* CdSnP2 (space group R3m): PBEsol formation energy -0.01 eV per atom [expt.: CdSnP2 (I-42d): formation enthalpy -89.8 kJ/mol, or -0.233 eV/atom]
* SiC2 (space group P-3m1), (11-20) surface, 4.4 Å slab: PBEsol average nearest-neighbor distance 1.570 Å, distance between the top and bottom atomic planes of the slab 3.097 Å, smallest interatomic separation 1.412 Å
* ordered Na0.5Li0.5Ta0.5Nb0.5O3 (space group R3), Zn atom occupying a Na lattice site, substitution level 1/4: PBE unit-cell parameter a 5.352 Å, unit-cell parameter c 13.89 Å, average of the 6 shortest interatomic distances from the doping site 2.256 Å, ΔV/V (per-atom volumes) -1.733 %
* ε-InSe, neutral interstitial O atom, 32 atoms/cell: r2SCAN calculated maximum gap around the Fermi energy 0.827 eV, calculated E_LUMO − E_HOMO 0.827 eV [expt.: undoped InSe (P-6m2): band gap 1.31 eV (4 K, near-band-edge photoluminescence peak)]
* MgZn5S6 (space group Cm): PBE unit-cell parameter a 14.36 Å, lattice parameter b 3.876 Å, unit-cell parameter c 9.243 Å
* bcc Fe (space group Im-3m), (110) surface, 5.9 Å slab: PBEsol (remark: doubtful) DOS within ~0.2 eV of EF 1.174 states/eV per atom
* B33 ZrNi, (001) surface, 6.1 Å slab: PBE average nearest-neighbor distance 2.581 Å, distance between the top and bottom atomic planes of the slab 3.877 Å, smallest interatomic separation 2.570 Å
* Hf2S (space group P63/mmc), neutral Hf vacancy, 24-atom cell: PBEsol DOS within ~0.4 eV of EF 0.521 states/eV per atom
* CsVBr3 (space group P63/mmc), (11-20) surface, 11.2 Å slab: PBE (remark: not the ground state) CBM depth below vacuum 2.91 eV
* MgSn2O3 (space group Cmme): r2SCAN+D3(BJ) DOS within ~0.4 eV of EF 0.050 states/eV per atom
* HgGa2Se4 (space group C2): PBEsol volume per atom 25.4 Å³ per atom
* NiFe (space group R-3m), (10-10) surface, 5.8 Å slab: EAM (force field) surface energy γ 1.78 J m⁻²
* Hf2NbN3 (space group Immm): PBEsol unit-cell parameter a 3.155 Å, lattice parameter b 4.444 Å, unit-cell parameter c 9.498 Å, density ρ 12.27 g/cc, average nearest-neighbor distance 2.213 Å, smallest interatomic separation 2.203 Å
* rutile RhO2, neutral missing Rh atom, 24 atoms/cell: r2SCAN DOS within ~0.4 eV of EF 0.662 states/eV per atom
* NbWCSi (space group Pmm2), N atom occupying a C lattice site, 12.5% N substitution: PBEsol unit-cell parameter a 2.841 Å, lattice parameter b 2.862 Å, unit-cell parameter c 6.566 Å, average of the 6 shortest interatomic distances from the doping site 2.188 Å, ΔV/V (per-atom volumes) -0.354 %
* TaMnGe4 (space group C2/m), (100) surface, 4.1 Å slab: LDA surface energy γ 1.38 J m⁻²
* TaFe (space group Pm-3m): PBEsol bulk modulus 242 GPa
* ordered HfGe0.5Si0.5O4 (space group C2/m): LDA electron effective mass 0.42 mₑ
* ordered MnGa0.5Al0.5 (space group Pmmm), (110) surface, 6.5 Å slab: PBE electron work function 4.55 eV
* ordered In0.5Ga0.5S0.25Se0.75 (space group P3m1): PBE+D3(BJ) bulk modulus 29 GPa
* CdZnS2 (space group R3m), (11-20) surface, 8.0 Å film: PBE+D3(BJ) CBM depth below vacuum 4.08 eV
* WS2, vanadium atom occupying a W lattice site in a sheet, substitution level 1/12: PBE electron work function 5.66 eV
* ordered GeSb2Se0.5Te3.5 (space group Cm), atomically thin sheet, 1L nanosheet: r2SCAN (remark: doubtful: it includes the strain energy of another functional's geometry) formation energy -0.10 eV per atom
* beta-Si3N4, (0001) surface, 7.3 Å slab: r2SCAN (remark: doubtful: it includes the strain energy of another functional's geometry) surface energy γ 3.04 J m⁻² [expt.: Si3N4 (phase not stated): mean surface energy 1.8 J/m² (clean powder surface)]
* ordered Sn0.25Si0.5Ge0.25 (space group P3m1): PBEsol DOS within ~0.4 eV of EF 0.065 states/eV per atom
* Sb2SeTe2 (space group P1), neutral missing Sb atom (site 6 of 6), 30-atom cell, μi = μi(pure element): PBE+D3 (remark: doubtful: it includes the strain energy of another functional's geometry) formation enthalpy 1.16 eV
* AlYO3 (space group P3m1), (11-20) surface, 9.9 Å slab: HSE06@PBE ionization potential (IP) 5.90 eV
* TiWO4 (space group P-421m): r2SCAN formation energy -2.64 eV per atom
* Hg2ZnTeS2 (space group Imm2), (100) surface, 8.6 Å slab: r2SCAN surface energy γ 0.22 J m⁻²
* NiAg2Al3 (space group P4/mmm): PET-OMat-S (machine-learned potential) lowest Γ-point phonon frequency excluding acoustic modes (imaginary reported as negative) 53.04 cm⁻¹
* Nb3Au2, (001) slab, thickness ~8 Å, Zn replacing the outermost Au atoms: PBE DOS within ~0.2 eV of EF 1.003 states/eV per atom
* Sn2Si4C3Ge3 (space group Pmm2), neutral C self-interstitial, 24 atoms/cell: r2SCAN DOS within ~0.4 eV of EF 0.035 states/eV per atom